Simulation summary

Calculations on a (10-10) film of GaLa<sub>6</sub>Sn<sub>2</sub> (about 7 Å thick (on the ordered crystal's own axes), with Sc for the outermost La) with DFT-PBEsol yield an E<sub>vac</sub> − E<sub>F</sub> of 3.33 eV.
Calculations on a (100)-oriented orthorhombic BaO<sub>3</sub>Sr<sub>2</sub> surface [Immm] (7.4 Å film) with r2SCAN+D4 yield a surface energy γ of 1.10 J m-2.
In the lab, bulk SiO2 (P42/mnm) shows an optical gap of 8.75 eV (single crystal, 290 K, optical absorption threshold). Calculations on the (001) surface of alpha-cristobalite SiO2 [P41212] (8.8 Å film) with optB88-vdW yield a calculated E<sub>g</sub>^dir of 4.176 eV.
With DFT-PBEsol, we obtain for orthorhombic AlNi<sub>5</sub> [Pmmn] a lowest optical-branch frequency at the BZ center (negative for an imaginary mode) of 95.95 cm^-1.